* CuNiTbSi6 (No. 63): DFT-r2SCAN average volume per atom 15.8 Å3/atom
* ordered SrBr0.5Cl1.5 (No. 224): r2SCAN, of the electrons alone birefringence 0.000, n 1.697
* Na2AuAs (Cmcm): DFT-HSE06 calculated band-gap energy 0.80 eV
* NaSrP (P-62m): r2SCAN+rVV10 average volume per atom 25.1 Å3/atom
* Hg2CaGe2 (No. 139): DFT-r2SCAN mass density 8.23 g/cm³, decomposition energy ΔE_d (compound minus competing phases) 173 meV per atom, cohesive energy 2.32 eV per atom, DOS at the Fermi level 0.15 per eV per atom
* HfMgCu2Se4 (No. 6), temperature: 600: a constant relaxation time in r2SCAN with spin-orbit coupling thermopower of the undoped material at 600 K -94 μV K⁻¹
* Be2Pd3Ba (No. 191): a learned potential, on a structure that the potential relaxed and DFT didn't MLIP-relaxed volume (no DFT relaxation) 15.96 Å3/atom, E_f (MLIP energy and geometry, not DFT-relaxed) -0.572 eV per atom, ML-potential decomposition energy (negative if stable, structure relaxed by the potential and not by DFT) 42 meV per atom
* NbSb (No. 187): r2SCAN+rVV10 mass density 8.49 g/cm³, cohesive energy 5.04 eV per atom, DOS at the Fermi level 0.212 per eV per atom
* Na3HSe (Pm-3m): DFT-HSE06 calculated minimum direct band gap 4.00 eV
* MoNbTe (No. 129), wavelength: 633, thickness: 10: DFT-r2SCAN chroma C* 4, flat-surface solar absorptance 43 %, T_vis (daylight, 10 nm thick film) 20 %, bandwidth of hyperbolic dispersion 0.06 eV, polarization-dependent reflectance difference (633 nm) 8 points
* NiAs-type RhTe: DFT-PBEsol average volume per atom 19.5 Å3/atom [expt.: volume = 19.51 Å³/atom (diffraction)]
* ZnCuNaTe2 (No. 156): r2SCAN+rVV10 formation energy from the elements -0.52 eV per atom
* Th2CsS6 (No. 71): r2SCAN+rVV10, from the optical spectrum ħω_p (Drude) 3.76 eV
* CdCN2 (No. 160): DFT-r2SCAN average electron effective mass 0.61 m₀
* Rh4Ru2Mo3B6 (No. 1): DFT-r2SCAN mass density 9.79 g/cm³, cohesive energy 6.23 eV per atom, DOS at the Fermi level 0.352 per eV per atom
* VAuCu2Se4 (No. 111): DFT-r2SCAN total magnetic moment per atom 0.00 μB/atom
* RhLi2 (No. 191): DFT-PBE total magnetic moment per atom 0.00 μB/atom
* Ni4YP2 (No. 136): r2SCAN, for the best-conducting or the mean polarisation (remark: above a zero of ε1 at 2.48 eV that is too damped to count) energy of the lowest-lying plasmon mode for the most conducting or the mean polarization 19.55 eV
* HgTl2I4 (No. 82): DFT-PBE average volume per atom 56.0 Å3/atom
* IrAcB (No. 64): DFT-PBE total magnetic moment per atom 0.00 μB/atom
* Ca2HgZn2 (I4/mmm): DFT-r2SCAN average volume per atom 25.0 Å3/atom
* Co3LaO6 (No. 63), temperature: 300: Boltzmann equation in PET-MAD, on a structure that the potential relaxed and DFT didn't mean LTC at 300 K (phonon Boltzmann equation, machine-learned force field) 27.43 W/mK, highest principal lattice thermal conductivity at 300 K from the Peierls–Boltzmann equation with a machine-learned force field 38.85 W/mK, lowest directional lattice thermal conductivity at 300 K from the Boltzmann transport equation with a machine-learning interatomic potential 9.72 W/mK, MLIP-based Boltzmann-transport lattice thermal conductivity anisotropy (highest/lowest direction) at 300 K 4.00, isotropic average of κ_l at 300 K in the absence of isotopic disorder (MLFF-based Boltzmann transport calculation) 27.45 W/mK, avg. phonon linewidth/frequency (300 K, BTE, ML potential) 0.6 %
* L10 GaTi: r2SCAN+rVV10, from the Fermi surface average plasma frequency ω_p 5.07 eV
* NaAuGa (Imm2): DFT-r2SCAN average volume per atom 20.5 Å3/atom
* VScBa2O6 (No. 225): r2SCAN, of the electrons alone, at long wavelengths n 2.421, birefringence 0.000
* YBiB2O6 (No. 155): DFT-r2SCAN formation energy from the elements -2.63 eV per atom
* In7Nb2C (No. 164), wavelength: 633, thickness: 10: PBEsol, from the optical spectrum ħω_p (Drude) 5.42 eV
* YPtAl (P-62m): r2SCAN, for the best-conducting or the mean polarisation energy of the lowest-lying plasmon mode for the most conducting or the mean polarization 14.66 eV
* Ni3LaNaAs3O (No. 129): DFT-r2SCAN mass density 6.37 g/cm³, decomposition energy ΔE_d (compound minus competing phases) 2 meV per atom, cohesive energy 4.51 eV per atom, DOS at the Fermi level 0.50 per eV per atom
* NaBeAlN2 (P2/m): DFT-r2SCAN formation energy from the elements -1.07 eV per atom
* TlCuZrTe3 (P21/m): DFT-r2SCAN static dielectric constant ε_0 30.7
* Mg2CaP2 (No. 164): DFT-HSE06 average volume per atom 21.6 Å3/atom